Simulation summary

hafnium tantalum molybdenum silicide (Hf2TaMoSi4) (Pmm2) was studied in SevenNet-l3i5 (machine-learned potential) (remark: doubtful: it relaxed to a cell whose proportions differ from the given one's by over 8%; without LO-TO splitting), where its highest zone-center phonon frequency equals 400 cm-1.
Zn4InScO7 (P63/mmc) (+3% biaxial strain in the (0001) plane, other dimensions held) was studied in CHGNet 0.3.0 (machine-learned potential), where its energy relative to the unstrained cell equals 22.63 meV/atom and its mean in-plane stress, positive in tension equals 8.624 GPa.
Within HSEsol, a free-standing 2D crystal of HfSeTe is found to have an ionization energy of 5.07 eV.
intermetallic Fe4Co (I4/mmm) was studied in DFT (LDA), where its net magnetic moment equals 2.28 μB/atom.
intermetallic SrTiNi2Bi2 (R3m) was studied in DFT (PBEsol), where its formation energy equals -0.39 eV/atom.
Within GFN1-xTB (tight binding), B4N3P (Imm2) (remark: without LO-TO splitting) is found to have a highest zone-center phonon frequency of 1515 cm-1.
copper magnesium silicide (Cu4MgSi) (P-6m2) (under 10 GPa pressure) was studied in MACE-MPA-0 (machine-learned potential), where its volume equals 12.1 Å³/atom.
intermetallic Pd4Ag5Sn3 (P3m1) was studied in DFT (PBEsol), where its density equals 10.77 g/cm³, its mean distance to the nearest neighbour equals 2.750 Å, its lattice constant a equals 4.580 Å, its lattice constant c equals 11.22 Å and its mean distance from the Pd site to its first shell of neighbours equals 2.924 Å.
Within HSE06@PBE, a free-standing 2D crystal of SnBiSbTe4 is found to have a calculated smallest direct gap of 1.097 eV.
In4Ga2AsSb5 (P3m1) was studied in PET-OMAD-S (machine-learned potential), where its bulk modulus equals 44 GPa.
Within WC, barium zinc sulfide (Ba2ZnS3) (Pnma) (-0.5% biaxial strain parallel to (001)) is found to have a mean electron effective mass of 0.53 m_e.
Within DFT (r2SCAN), anatase hafnia is found to have a volume of 13.8 Å³/atom. Experiment gives HfO2 (P21/c) a volume of 11.53 Å³/atom (diffraction).
FePtNi6 (Pmm2) was studied in EAM (force field), where its bulk modulus equals 179 GPa.
Within r2SCAN+rVV10, molybdenum mononitride (P63mc) (remark: doubtful: it includes the strain energy of another functional's geometry) is found to have an energy relative to the NiAs type structure of 277.4 meV/atom.
titanium germanide (Ti5Ge3) (P63/mcm) (-2% biaxial strain parallel to (11-20)) was studied in DFT (PBEsol) (remark: doubtful: the average over energy may be far from the value at the Fermi level itself, and can even change the other way), where its density of states within about 0.4 eV of the Fermi level equals 0.691 states/eV per atom.
Within PET-OMAD-S (machine-learned potential), intermetallic ZnGa2 (I4/mcm) is found to have a volume of 16.7 Å³/atom.